DFT results

Task: estimate the DFT (PBEsol) result for MnIr2Al (#123).
Answer: density 14.41 g/cm³, average nearest-neighbour interatomic distance 2.594 Å, lattice parameter a 4.226 Å, lattice constant c 3.009 Å and average nearest-neighbor distance at the 12-coordinate Ir site 2.725 Å

Q: What does revTPSS give for Sc2Hg3Sb4 (#215) (+1.2% uniaxial strain along [110])?
A: The hole effective mass (harmonic mean over directions) is 0.119 m_e.

Task: estimate the r2SCAN meta-GGA result for Sc2Au2Zn3 (#12) (+2.4% biaxial strain in the (100) plane).
Answer: lattice parameter a 9.254 Å, unit-cell parameter b 4.448 Å, lattice constant c 6.530 Å, density 8.991 g/cm³, average nearest-neighbour interatomic distance 2.630 Å and d_min(Zn–first shell) 2.460 Å

Task: estimate the HSE06 hybrid DFT result for Gd2S3-type Sc2O3 (Pnma).
Answer: lattice parameter a 5.604 Å, unit-cell parameter b 3.052 Å, lattice constant c 12.13 Å, density 4.416 g/cm³ and average nearest-neighbour interatomic distance 2.093 Å
Experimentally, Sc2O3 (body-centred cubic, Ia-3) has a density of 3.864 g/cm³.

Q: What does r2SCAN meta-GGA give for RhCo6Al (#187)?
A: The formation energy per atom is -0.1 eV atom⁻¹.

Q: What does r2SCAN meta-GGA give for rhombohedral perovskite LaCuO3?
A: The mean atomic volume is 11 Å3/atom.
Experimentally, it has a volume of 11.54 Å³/atom (diffraction).

Task: estimate the HSE06 hybrid DFT result for Ti2Nb3Ru5 (#123) (+1.5% shear strain between [001] and [110]).
Answer: theoretical Eg 0.0 eV

Q: What does GLLB-SC give for ordered Ga0.75Al0.25N (#156) (+0.8% uniaxial strain along [0001])?
A: The theoretical Eg (direct) is 3.635 eV.
When Ga0.75Al0.25N (alloy, P63mc) is measured, the band gap is 3.95 eV (film, 106 nm, 300 K, spectroscopic ellipsometry).

Task: estimate the r²SCAN+D3(BJ) result for GaBN2 (#187) (at 3 GPa) (remark: doubtful).
Answer: hole effective mass (harmonic mean over directions) 0.512 m_e

Task: estimate the DFT (PBEsol) result for Ag2MnSO6 (#146).
Answer: highest spin magnetic moment among all atomic sites 2.640 μ_B and median energy of optical excitations 4.269 eV

Task: estimate the r2SCAN meta-GGA result for ordered TiGe0.5Si0.5O4 (#82) (on the lattice of Hf2GeSiO8).
Answer: theoretical Eg (direct) 2.761 eV

Task: estimate the HSE06+BSE result for Sr2Zr3O8 (#12) (at 4 GPa).
Answer: lowest direct exciton binding energy 0.899 eV, lowest dipole-allowed exciton energy 4.929 eV and BSE refractive index at 589 nm 2.041